First-principles data

[r2SCAN+rVV10] magnesium cadmium hafnium oxide Mg3Cd5Hf4O16 (C2, No. 5): mean atomic volume = 13.1 Å³/atom
[DFT-r2SCAN] scandium zirconium tungsten carbide Sc6Zr2WC8 (C2/m, No. 12): mean atomic volume = 13.3 Å³/atom
[DFT-HSE06] Ge1 S2 (I41/acd, No. 142): mean atomic volume = 26.8 Å³/atom; vs experimental value: Ge1 S2 (I-42d): volume = 22.88 Å³/atom (diffraction)
[DFT-PBEsol] Hf3 Hg2 N5 Pb1 Sc3 (P3m1, No. 156): mean atomic volume = 14.8 Å³/atom
[r2SCAN+D4] tantalum tungsten selenide TaWSe4 (P3m1, No. 156): mean atomic volume = 21.7 Å³/atom
[DFT-r2SCAN] barium vanadium carbide BaV4C4 (Cmcm, No. 63): mean atomic volume = 14.8 Å³/atom
[r2SCAN+rVV10] potassium lithium titanium oxide KLi3TiO4 (I41/a, No. 88): mean atomic volume = 11.6 Å³/atom
[r2SCAN+rVV10] Ag1 Al5 Se6 Te2 (C2, No. 5): mean atomic volume = 26.1 Å³/atom
[r2SCAN+rVV10] Ge1 H2 I1 Si4 (C2/m, No. 12): mean atomic volume = 21.5 Å³/atom
[DFT-r2SCAN] scandium aluminum arsenide ScAl19As20 (P-4, No. 81): mean atomic volume = 23.1 Å³/atom
[r2SCAN+rVV10] barium lanthanum telluride BaLaTe2 (R-3m, No. 166): mean atomic volume = 37.7 Å³/atom
[r2SCAN+rVV10] Ba4 F4 Li1 Na3 Te4 (P-42m, No. 111): mean atomic volume = 26.5 Å³/atom
[DFT-r2SCAN] LiBS2 (Pna21): mean atomic volume = 14.9 Å³/atom
[DFT-r2SCAN] niobium silver telluride Nb6AgTe (Cmcm, No. 63): mean atomic volume = 19.9 Å³/atom
[r2SCAN-L] zirconium nickel arsenide Zr7Ni4As8 (Pm, No. 6): mean atomic volume = 18.3 Å³/atom
[DFT-r2SCAN] Au1 Ir1 Ni4 Ta1 Te2 (C2/m, No. 12): mean atomic volume = 16.6 Å³/atom
[DFT-r2SCAN] CaAu5Al (I-4m2): mean atomic volume = 18.9 Å³/atom
[r2SCAN+rVV10] rubidium potassium mercury fluoride RbKHg2F6 (Pmc21, No. 26): mean atomic volume = 17.4 Å³/atom
[r2SCAN+rVV10] Hg2 In4 S11 Se1 Sn2 (C2/m, No. 12): mean atomic volume = 24.0 Å³/atom
[DFT-r2SCAN] Zr-Ti-Ru compound ZrTi3Ru4 (Im-3m, No. 229): mean atomic volume = 15.2 Å³/atom
[r2SCAN+D4] orthorhombic GeS (Pnma, No. 62): mean atomic volume = 21.8 Å³/atom; vs experimental value: volume = 20.48 Å³/atom (diffraction)
[DFT-HSE06] calcium aluminum sulfide Ca2Al2S5 (C2/c, No. 15): mean atomic volume = 22.9 Å³/atom
[DFT-r2SCAN] Tm-Ni-Zn compound Tm6Ni13Zn3 (R-3m, No. 166): mean atomic volume = 15.2 Å³/atom
[DFT-r2SCAN] Cu2 O3 Si1 (Amm2, No. 38): mean atomic volume = 18.4 Å³/atom